Ir4Cd in R-3m, +1.5% (0001) biaxial strain, out-of-plane dimension fixed by r2SCAN meta-GGA => D(E) averaged from about 0.2 eV below to about 0.2 eV above EF 0.920 states/eV per atom, elastic strain energy 14.25 meV per atom, average in-plane normal stress (+ tensile, − compressive) 9.705 GPa
B2 AuMg in Pm-3m, +3.6% strain along the [001] axis, no transverse cell relaxation by revPBE+D3(BJ) => D(E) averaged from about 0.2 eV below to about 0.2 eV above EF 0.280 states/eV per atom, ⟨vF⟩ 13.44 10⁵ m/s, elastic strain energy 7.755 meV per atom, uniaxial stress (+ tensile, − compressive) 4.163 GPa
hcp Pt in P63/mmc by DFT (PBEsol) => D(E) averaged from about 0.2 eV below to about 0.2 eV above EF 1.944 states/eV per atom, ⟨vF⟩ 3.647 10⁵ m/s
ScAuGe in P6_3mc, under biaxial strain of +3% in the (11-20) plane by SCAN (remark: doubtful: the average over energy may be far from the value at the Fermi level itself, and can even change the other way) => D(E) averaged from about 0.2 eV below to about 0.2 eV above EF 0.364 states/eV per atom
rocksalt cerium monosulfide, same cell size and shape as LaS by DFT (PBE) (remark: doubtful) => D(E) averaged from about 0.2 eV below to about 0.2 eV above EF 3.605 states/eV per atom, spin polarisation of the electronic states near the Fermi level 73.94 %
CsCl-type nickel monoaluminide, under 5 GPa by SCAN => D(E) averaged from about 0.2 eV below to about 0.2 eV above EF 0.389 states/eV per atom, ⟨vF⟩ 7.649 10⁵ m/s
fluorite-type PtSn2 by r2SCAN meta-GGA => D(E) averaged from about 0.2 eV below to about 0.2 eV above EF 0.314 states/eV per atom, ⟨vF⟩ 9.350 10⁵ m/s, shear modulus (VRH average) 28.84 GPa, E_VRH 79.40 GPa, elastic stiffness c11 152.8 GPa, elastic stiffness c12 84.21 GPa
TaNb2N3 in Cm, under biaxial strain of -1.6% in the (001) plane by DFT (PBEsol) => D(E) averaged from about 0.2 eV below to about 0.2 eV above EF 0.089 states/eV per atom, elastic strain energy 13.22 meV per atom, average in-plane normal stress (+ tensile, − compressive) -12.53 GPa
CdSbSnI in Pmmn, under 2 GPa by DFT-LDA => D(E) averaged from about 0.2 eV below to about 0.2 eV above EF 0.368 states/eV per atom
Ba2CoMoO6 in Fm-3m by RPBE => D(E) averaged from about 0.2 eV below to about 0.2 eV above EF 0.489 states/eV per atom, spin polarisation of the electronic states near the Fermi level -100 %, largest atomic spin magnetic moment 2.561 μ_B; vs lab value: ordered moment = 2 μB (for Co, 4 K, neutron diffraction)
TiTaSiGe in Pmn2_1 by DFT (PBE) => D(E) averaged from about 0.2 eV below to about 0.2 eV above EF 0.625 states/eV per atom
Ag2Cl in P-3m1 by PW91 => D(E) averaged from about 0.2 eV below to about 0.2 eV above EF 0.160 states/eV per atom, ⟨vF⟩ 9.226 10⁵ m/s
Ta6NiZn in Pm-3 by DFT (PBEsol) => D(E) averaged from about 0.2 eV below to about 0.2 eV above EF 1.385 states/eV per atom
Pt4Ge3 in C2/m by DFT (PBE) => D(E) averaged from about 0.2 eV below to about 0.2 eV above EF 0.389 states/eV per atom
MnCoNi in P3m1, +1.5% biaxial strain in the (0001) plane by r2SCAN meta-GGA => D(E) averaged from about 0.2 eV below to about 0.2 eV above EF 0.979 states/eV per atom, ⟨vF⟩ 2.168 10⁵ m/s, spin polarisation of the electronic states near the Fermi level -52.64 %, largest atomic spin magnetic moment 3.075 μ_B
AlBP2 in P-3m1 by DFT-LDA => D(E) averaged from about 0.2 eV below to about 0.2 eV above EF 0.282 states/eV per atom